First-principles data

formula, symmetry, case, method, Debye characteristic temperature from elastic data [K], experiment
O3-TiNaO2, -, -, PBEsol, 699.0, -
α-gallia, -, -, PBEsol, 600.8, "Ga2O3 (C2/m): Debye temperature 562 K (single crystal, from elastic constants measured by resonant ultrasound spectroscopy)"
Au, Fm-3m, -, r²SCAN, 128.9, Debye temperature 165 K (low-temperature value)
Zn3STe2, I-4m2, -, PBEsol, 252.2, -
B2 CuSc, Pm-3m, -, PBE, 361.1, -
NbVCB, P3m1, -, PBEsol, 739.4, -
HfMoSi, P3m1, -, PBEsol, 278.5, -
Ru2TaTi, P4/mmm, -, PBEsol, 348.9, -
PtAlCu2, I-4m2, -, r²SCAN, 318.4, -
ordered Mg0.5Zn0.5Se, R3m, -, PBEsol, 250.5, -
SrPbTe2, P4/mmm, -, PBEsol, 182.5, -
RuAl, P6_3/mmc, on the lattice of AlCu, PBEsol, 538.8, -
PbFI, P4/nmm, -, PBEsol, 141.9, -
Zn3CdO4, Pm-3m, -, LDA, 488.1, -
GeC, R-3m, -2.4% biaxial strain in the (0001) plane, PBEsol, 679.3, -
AlCu2Ag, P-3m1, -, PBEsol, 331.9, -
AlIrAgCu, P3m1, -, r²SCAN, 333.6, -
Al2PSb, P3m1, -, PBEsol, 355.7, -
Nb3W, P4/mmm, -, PW91, 244.9, -
gray tin (tin), -, -0.5% biaxial strain in the (001) plane, PBEsol, 199.4, "unstrained Sn (gray, Fd-3m): Debye temperature 210 K"
AlBP2, P3m1, -, PBEsol, 688.5, -
LaCuO2, C2/m, -, PBEsol, 286.2, -
Mg2SrSb2, C2/m, -, PET-OMAD-S (machine-learned potential), 260.2, -
Sn2NiPd, P-3m1, -, PBEsol, 276.2, -
ZnAlLi2, F-43m, 1 + 1 superlattice, PET-MAD-S 1.6 (machine-learned potential), 503.0, -
Ag3CuBr4, Pm-3m, -, PET-OMAD-S (machine-learned potential), 148.4, -
Sc4Se3N, Pm-3m, -, PET-OMAD-S (machine-learned potential), 436.5, -
MoTaN2, P-6m2, -, PBEsol, 614.1, -
ordered PbTe0.5Se0.5, P4/mmm, -, PBEsol, 192.7, -
defect chalcopyrite cadmium thiogallate, -, at 3 GPa, PBEsol, 287.7, "CdGa2S4 (phase not stated) at ambient pressure: Debye temperature 373 K (80 K, calorimetric, effective value from heat capacity at the stated temperature)"
HfNbSi2, R-3m, -, r²SCAN, 361.5, -
marcasite-type iron diphosphide, Pnnm, -, PBEsol, 794.6, -